MnMoTeO₆ (space group P2₁2₁2) by r2SCAN+U+rVV10 → volume 13 Å³/atom
barium peroxide (BaO₂) (space group Pnma) by r2SCAN+rVV10 → volume 16 Å³/atom [experimental value: BaO2 (I4/mmm): volume 16.33 Å³/atom (diffraction)]